Computed values

Q: What does r2SCAN+rVV10 give for Hf₃NbO₈ (hafnium niobium oxide) (Pm3̄m)?
A: The longitudinal sound speed in the polycrystalline material is 6.688 km/s, the transverse wave speed c_T in a polycrystalline solid is 3.489 km/s and the elastic Debye temperature θ_D is 530.9 K.

Q: What does PET-OMat-S (machine-learned potential) give for MnCrPGe (P3m1) (remark: not the ground state)?
A: The volume is 13 A^3/atom.

Q: What does B3LYP give for Sc2InAl3Mg3O12 (Cm) (+1.5% biaxial strain in the (001) plane)?
A: The theoretical minimum direct band gap is 5.774 eV.

Q: What does vdW-DF-cx give for Al₄C₂Sn (R3m)?
A: The D(E) averaged from about 0.2 eV below to about 0.2 eV above E_F is 0.234 states/eV per atom.

Q: What does PBE+D3(BJ) give for CdHgI4 (P-4m2) (-0.75% biaxial strain in the (001) plane)?
A: The volume is 40 A^3/atom.

Q: What does DFT-PBE give for CoNa₅SO₂ (P4/mmm)?
A: The cell parameter a is 4.630 Å, the c lattice constant is 8.030 Å, the D_calc is 2.296 g/cm3 and the average nearest-neighbor distance ⟨d_NN⟩ is 2.211 Å.
When it is measured, a = 4.598, c = 8.056 Å (diffraction).

Task: estimate the PET-OMAD-S (machine-learned potential) result for Ba₃ZrRu₂O₉ (barium zirconium ruthenium oxide) (P6₃/mmc) (-3.6% biaxial strain in the (0001) plane).
Answer: volume 13 A^3/atom
As measured, unstrained Ba3ZrRu2O9 (P63/mmc) has a volume of 13.76 Å³/atom (diffraction).

Q: What does DFT-PBEsol give for Cr₂Hg₄As₃I₃ (Pm) (spins ferromagnetic)?
A: The enthalpy of formation is 0.0 eV atom⁻¹.

Task: estimate the rSCAN result for CoV₂RuO₆ (cobalt vanadium ruthenium oxide) (R3) (+1% biaxial strain in the (0001) plane).
Answer: net magnetization 0.5 μB per atom

Q: What does DFT-PBE give for YTaO₄ (yttrium tantalum oxide) (P4̄m2)?
A: The lowest zone-centre optic mode frequency (negative when imaginary) is -175.5 cm^-1 and the relative permittivity ε_r (electronic contribution, averaged over directions) is 5.815.

Q: What does r2SCAN+D3(BJ) give for Ga₂PAs (P3m1) (-1% biaxial strain in the (10-10) plane)?
A: The strain energy per atom is 2.648 meV per atom and the average in-plane stress (tensile positive) is -1.965 GPa.

Q: What does DFT-PBEsol give for SnO2 (P3221) (at 4 GPa)?
A: The theoretical minimum direct band gap is 1.432 eV.
When SnO2 (P42/mnm) at ambient pressure is measured, the band gap is 3.6 eV (bulk).

Task: estimate the PBE+U result for ScAg2FeF7 (Imma).
Answer: net magnetization 0.0 μB per atom

Task: estimate the DFT-r2SCAN result for Pd₄Se (palladium selenide) (P4̄2₁c).
Answer: volume 16 A^3/atom

Task: estimate the MACE-MPA-0 (machine-learned potential) result for the Ag-Cu-Al compound Ag₂CuAl (I4̄m2).
Answer: enthalpy of formation 0.0 eV atom⁻¹

Q: What does PET-OMat-S (machine-learned potential) give for YSc₃InN₅ (yttrium scandium indium nitride) (R3m)?
A: The bulk modulus B is 178 GPa.

Q: What does DFT-PBEsol give for the Y-Al-Pb compound YAlPb (Cmcm)?
A: The enthalpy of formation is -0.4 eV atom⁻¹.

Q: What does AM05 give for hcp W (remark: doubtful)?
A: The Fermi-surface average of v_F is 5.304 10⁵ m/s.

Task: estimate the PBEsol+D3 result for In₃GaTe₄ (indium gallium telluride) (P3m1) (remark: doubtful: it includes the strain energy of another functional's geometry).
Answer: enthalpy of formation -0.3 eV atom⁻¹

Q: What does PET-OMat-S (machine-learned potential) give for Tl₄GaAlSb₆ (thallium gallium aluminum antimonide) (Pm)?
A: The lowest zone-centre optic mode frequency (negative when imaginary) is 13.64 cm^-1.

Task: estimate the MACE-MPA-0 (machine-learned potential) result for NbTaAsP (Imm2) (-1% biaxial strain in the (001) plane).
Answer: volume 16 A^3/atom

Task: estimate the MACE-MPA-0+D3(BJ) (machine-learned potential) result for Nb2O5 (I4/mmm).
Answer: volume 19 A^3/atom
As measured, Nb2O5 (C2/c) has a volume of 11.91 Å³/atom (diffraction).

Q: What does RPBE give for IrAl5 (R-3c) (+1.6% biaxial strain in the (0001) plane, other dimensions held)?
A: The D(E) averaged from about 0.4 eV below to about 0.4 eV above E_F is 0.450 states/eV per atom, the strain energy per atom is 7.770 meV per atom and the average in-plane stress (tensile positive) is 4.781 GPa.

Q: What does PET-OMAD-S (machine-learned potential) give for TaSi₄C₅ (R3m)?
A: The bulk modulus B is 209 GPa.

Q: What does SevenNet-l3i5 (machine-learned potential) give for Li2MgGeO4 (C2/m)?
A: The lowest zone-centre optic mode frequency (negative when imaginary) is 190.9 cm^-1.

Q: What does DFT-PBEsol give for a sheet of GeSe (+3% uniaxial strain along a shortest lattice vector) (remark: doubtful: the k-points may have missed a band edge, or a crossing of bands)?
A: The electron affinity χ is 3.6 eV.

Q: What does DFT-PBEsol give for PbCa₃O₄ (lead calcium oxide) (C2/m)?
A: The D_calc is 5.577 g/cm3, the average nearest-neighbor distance ⟨d_NN⟩ is 2.377 Å, the cell parameter a is 11.48 Å, the lattice parameter b is 3.439 Å, the c lattice constant is 6.003 Å and the β angle of the conventional unit cell is 100.4 degrees.

Q: What does r2SCAN0 give for Ce₃HfO₈ (cerium hafnium oxide) (P4/mmm)?
A: The theoretical energy band gap is 4.4 eV.

Task: estimate the PET-MAD-S 1.6+D3(BJ) (machine-learned potential) result for 2H-SnS2 (P-3m1) (+1% uniaxial strain along [1-100]) (remark: without LO-TO splitting).
Answer: highest-frequency Γ mode without LO–TO splitting 351 cm^-1
In the lab, unstrained SnS2 (P-3m1) shows a highest zone-centre phonon of 339 cm⁻¹ (single crystal, room-temperature far-infrared reflectivity).

Q: What does DFT (LDA) give for Cd4S3Te (Cm)?
A: The theoretical minimum direct band gap is 0.424 eV.

Q: What does DFT-PBE give for Na2H4NiSe2O10 (P-1) (-1% biaxial strain in the (100) plane) (remark: doubtful: the differences between the cells may be largely numerical noise or rounding)?
A: The electron effective mass m* is 4.28 m0.

Task: estimate the MACE-MPA-0 (machine-learned potential) result for the Co-In-Cu compound CoInCu (P3m1).
Answer: Hill shear modulus 21.97 GPa, VRH Young's modulus 61.31 GPa, single-crystal elastic constant C11 119.5 GPa, single-crystal elastic constant C12 86.91 GPa, single-crystal elastic constant C13 75.19 GPa and single-crystal elastic constant C33 175.4 GPa